Calculated properties

compound; space group; case; theory; calculated minimum direct band gap [eV]; expt.
anatase-type ZrO2; I41/amd, #141; -; DD-r2SCANH; 6.778; ZrO2 (monoclinic, P21/c): smallest direct gap 5.3 eV (electron energy loss spectroscopy)
SrSiVBiO8; P3, #143; -; PBEsol+U; 1.355; -
Pb2MgZnSe4; Pm, #6; -; B1WC; 2.613; -
Rb4KI5; Immm, #71; -; TPSSh; 5.012; -
La2Si2O7; C2/m, #12; -; LDA+U; 4.511; -
Ca2GeO4; I4/mmm, #139; at 16 GPa; DD-RSH-CAM; 8.279; -
C4H8N2S3; P21; at 3 GPa; evGW@r2SCAN; 3.755; -
PbZn3SSe3; P3m1, #156; fixed PbCd3SSe3 cell; GGA-PBEsol; 0.993; -